Calculated properties

1. trigonal TiSSe (P-3m1, trigonal): PBE+D3(BJ) density 4.495 g/cm³, mean distance to the nearest neighbour 2.493 Å, lattice constant a 3.380 Å, lattice constant c 23.73 Å
2. grattarolaite (Fe3PO7) (R3m, rhombohedral): CHGNet 0.3.0 (machine-learned potential) volume 12.2 Å³ per atom; vs experiment: volume 11.54 Å³/atom (diffraction)
3. trigonal ZnMg2O3 (P-3m1, trigonal), -1.6% uniaxial strain along [0001]: PET-OMat-S+D3(BJ) (machine-learned potential) volume 9.5 Å³ per atom
4. TiWO5 (I4mm): PBE (remark: doubtful) hole mass (harmonic mean over directions) 1.470 m_e
5. rhombohedral ordered Sc0.8In0.2N (R-3m, rhombohedral): SCAN hole mass (harmonic mean over directions) 0.398 m_e
6. zinc-blende HgSe (F-43m): PBEsol bulk modulus 52 GPa; vs experiment: bulk modulus 53.8 GPa
7. monoclinic ordered InTe0.5Se0.5 (Cm, monoclinic), -0.8% uniaxial strain along [100]: PBE+D4 (remark: doubtful: the gap is so narrow that the bands may be inverted) hole mass (harmonic mean over directions) 0.092 m_e
8. hexagonal NbTa2P3 (P-6, hexagonal): PBEsol density 8.638 g/cm³, mean distance to the nearest neighbour 2.420 Å, lattice constant a 6.151 Å, lattice constant c 3.213 Å, mean distance from the P site to its 5 nearest neighbours 2.471 Å
9. orthorhombic ordered Si0.5Ge0.5 (Pmma, orthorhombic), -0.8% uniaxial strain along [001]: Tersoff (force field) volume 21.2 Å³ per atom
10. tetragonal Ti2SrPbO6 (P4mm, tetragonal), on the lattice of BaSrTi2O6: PBEsol mean distance to the nearest neighbour 2.056 Å, mean distance from the Pb site to its 12 nearest neighbours 2.814 Å
11. tetragonal W2CaBaO8 (I-4, tetragonal), at 10 GPa: PBEsol hole mass (harmonic mean over directions) 1.681 m_e
12. ordered W0.5Mo0.5Te2, isolated sheet, -2.4% biaxial strain in its plane: Stillinger-Weber (force field) energy relative to the unstrained cell 14.48 meV/atom, mean in-plane stress, positive in tension -2.760 N/m
13. A15 GaNb3, -1.5% uniaxial strain along [001]: PBE volume 17.2 Å³ per atom; vs experiment: unstrained GaNb3 (Pm-3n): volume 17.21 Å³/atom (diffraction)
14. tetragonal HfSiO4 (P-4m2, tetragonal): LAK (remark: doubtful: it includes the strain energy of another functional's geometry) formation energy -2.86 eV per atom; vs experiment: HfSiO4 (I41/amd): formation enthalpy -2050 kJ/mol, or -3.542 eV/atom (powder, 298 K, drop solution calorimetry)
15. orthorhombic GeSi5 (Pmma, orthorhombic), -2.4% uniaxial strain along [010]: r²SCAN volume 20.2 Å³ per atom
16. rhombohedral AgLi3Nd2 (R-3m, rhombohedral), +3% uniaxial strain along [0001]: r²SCAN magnetic moment 1.58 μB per atom